LiGaSe2 (Pna21): calculated and measured properties

Volume
- calculated, HSEsol: 22.83 Å³/atom
- calculated, DFT (PBE): 24.13 Å³/atom
- calculated, SevenNet-l3i5+D3(BJ) (machine-learned potential): 22.91 Å³/atom
- calculated, HSE06 hybrid DFT: 23.49 Å³/atom
- calculated, PBE0: 23.47 Å³/atom
- calculated, vdW-DF2: 25.53 Å³/atom
- calculated, DFT-LDA: 22.15 Å³/atom
- calculated, optB86b-vdW: 23.55 Å³/atom
- calculated, RPBE: 25.2 Å³/atom
- calculated, DFT (PBEsol): 23.13 Å³/atom
- calculated, r²SCAN+D3: 22.92 Å³/atom
- calculated, r2SCAN meta-GGA: 23.45 Å³/atom
- calculated, r²SCANh: 23.35 Å³/atom
- calculated, revPBE: 24.99 Å³/atom
- experiment: 22.98 Å³/atom (diffraction)

Density
- calculated, r2SCAN meta-GGA: 4.15 g/cm³
- calculated, HSE06 hybrid DFT: 4.15 g/cm³
- calculated, r²SCAN+rVV10: 4.22 g/cm³
- calculated, DFT (PBE): 4.04 g/cm³
- experiment: 4.24 g/cm³ (single crystal, calculated from X-ray cell)

Band gap
- calculated, DD-RSH-CAM with spin-orbit coupling, on the r²SCAN structure: 3.82 eV
- calculated, HSE06 hybrid DFT: 3.21 eV
- calculated, DFT (PBE): 2.07 eV
- calculated, PBEsol with ACBN0's U's, on the r²SCAN structure: 3.21 eV
- calculated, AM05: 2.19 eV
- calculated, optB86b-vdW: 2.05 eV
- calculated, r²SCAN+D4: 2.78 eV
- calculated, DFT (PBEsol): 2.15 eV
- calculated, r²SCAN+D3: 2.81 eV
- calculated, G₀W₀@r²SCAN, on the r²SCAN structure: 3.78 eV
- calculated, GLLB-SC, on the r²SCAN structure: 3.68 eV
- calculated, HLE17, on the r²SCAN structure: 2.70 eV
- calculated, r2SCAN meta-GGA: 2.73 eV
- calculated, PBE0: 3.85 eV
- experiment: 3.57 eV
- experiment: 3.34 eV (single crystal, 298 K)
- experiment: 3.3 eV (powder, diffuse reflectance)
- experiment: 3.13 eV (295 K, optical transmittance)